DFT results

rev-vdW-DF2 gives BaPbSn2O6 [Amm2] ((001) plane strained biaxially by +0.8%) a calculated band-gap energy of 0.7 eV.

PBEsol gives ordered Sn0.5Si0.5O2 [C2/m] ((100) plane strained biaxially by +1%) an elastic strain energy of 0.735 meV/atom and a ⟨σ∥⟩ (tension positive) of 0.593 GPa.

PBEsol predicts that ordered Mg0.5Zn0.5GeO3 [R3] has a lowest zone-center optical phonon frequency (negative if imaginary) of 130.6 1/cm.

r2SCAN predicts that Bi2RuFeO6 [C2/m] (P = 3 GPa) has a net spin moment of 0.6 Bohr magnetons per atom.

PBE gives PbGeSTe [Pmmn] a theoretical density of 6.694 g/cm³, a mean distance to the closest neighbouring atom of 2.914 Å, a cell parameter a of 4.236 Å, a lattice parameter b of 6.029 Å, a lattice parameter c of 8.537 Å and a mean Ge-site bond distance (CN = 6) of 2.949 Å.

SevenNet-l3i5 (machine-learned potential) predicts that mercuric sulfide [P63mc] (uniaxial strain ε = +2% along [11-20]) has an elastic strain energy of 1.296 meV/atom and a uniaxial stress σ (positive in tension) of 0.772 GPa.

PBE predicts that ordered WS1.5Se0.5 [Cm] (remark: doubtful) has an average electron effective mass of 0.50 m0.

PBEsol gives a sheet of ScGe2SbS5 (remark: doubtful) an ionization potential (IP) of 6.4 eV.

PET-OMAD-S (machine-learned potential) gives La3ScO6 [R-3] ((11-20) plane strained biaxially by -1%) an atomic volume of 16 A^3/atom.

PBE predicts that Co2Al13Cd [Amm2] has a calculated band-gap energy of 0.0 eV.

HSEsol gives cubic strontium fluoride (ε_biax = +1% in the (110) plane, all other strains zero) a calculated band-gap energy of 8.9 eV.

GW (G0W0@LDA) predicts that ordered Ge0.5Si0.5O2 [Cmmm] has a calculated band-gap energy of 5.0 eV.

rev-vdW-DF2 predicts that a sheet of TaWTe3S has a work function of 5.0 eV.

SCAN predicts that CuAu-I ordered In0.5Ga0.5As (remark: doubtful: it includes the strain energy of another functional's geometry) has a total energy with respect to the P3m1 structure of -20.64 meV/atom.

PBE gives Ba3SrNb2O9 [P-3m1] (ε_biax = +3% in the (0001) plane, all other strains zero) a ⟨σ∥⟩ (tension positive) of 6.168 GPa.

r2SCAN gives ThTi2O6 [C2/c] (-0.5% uniaxial strain along [010]) a longest Ti bond length in the first coordination shell of 2.024 Å and an average lateral strain of 0.175 %.

PET-MAD-S 1.6+D3(BJ) (machine-learned potential) predicts that MgHg4S5 [I-4] has an atomic volume of 25 A^3/atom.

revPBE gives ScLuO3 [P3m1] a calculated minimum direct energy gap of 3.840 eV.

PW91 predicts that TiTa2Si6 [C222] (uniaxial strain ε = -1% along [010]) has a density of states within about 0.2 eV of the Fermi energy of 0.241 states/eV per atom.

Measurements on unstrained WN (P-6m2) find a volume of 10.23 Å³/atom (diffraction). r2SCAN gives tungsten mononitride [P63/mmc] ((0001) plane strained biaxially by -3%) an atomic volume of 10 A^3/atom.

LDA gives ZrNbN2 [P3m1] (shear strain of +0.75% between the [1-100] and [0001] directions) an electronic DOS g(EF) of 0.809 states/eV per atom, an average Fermi velocity of 2.703 10⁵ m/s, an elastic strain energy of 0.104 meV/atom and a shearing stress (τ) of 0.299 GPa.

PBE+D3(BJ) predicts that Se5Te [C2] has an orientationally averaged effective hole mass (harmonic average) of 0.190 m0.

PBEsol gives ordered Hf0.25Ti0.75O2 [Cm] ((001) plane strained biaxially by +3.6%) an average electron effective mass of 0.81 m0.

PBEsol gives ordered AlP0.25As0.75 [Cm] a longitudinal sound velocity vl (polycrystalline) of 6.151 km s⁻¹, a polycrystalline transverse sound velocity of 3.411 km s⁻¹ and a θD^el of 402.1 K.

r2SCAN predicts that CdMnO2 [R-3m] has a largest single-site spin moment (m_max) of 4.509 μ_B.

PBE+D3(BJ) predicts that AlB3N4 [Imm2] (P = 0.5 GPa) has a cell parameter a of 2.636 Å, a lattice parameter b of 13.04 Å, a lattice parameter c of 4.703 Å, a theoretical density of 2.370 g/cm³, a mean distance to the closest neighbouring atom of 1.499 Å and a minimum distance from N to its nearest neighbors of 1.366 Å.

Measurements on unstrained BN (F-43m) find a volume of 5.91 Å³/atom (diffraction). LDA gives BN [P-6m2] (+2% biaxial strain in the (0001) plane) an atomic volume of 9 A^3/atom.

Measurements on Sc (P63/mmc) at ambient pressure find a volume of 25.00 Å³/atom (diffraction). r2SCAN predicts that hcp scandium (P = 6 GPa) has an atomic volume of 23 A^3/atom.

PBE predicts that Sn4C3Ge [P-4m2] (remark: doubtful: it includes the strain energy of another functional's geometry) has an E_f of 0.7 eV atom⁻¹.

SevenNet-0 (machine-learned potential) predicts that PtIn4 [Im-3m] has an atomic volume of 26 A^3/atom.

GLLB-SC predicts that ordered GeS0.25Se0.75 [Pm] (uniaxial strain ε = -0.5% along [001]) (remark: doubtful) has an orientationally averaged effective hole mass (harmonic average) of 0.528 m0.

r2SCAN predicts that Na2Cu2TeO6 [C2/m] (remark: doubtful) has an orientationally averaged effective hole mass (harmonic average) of 3.614 m0.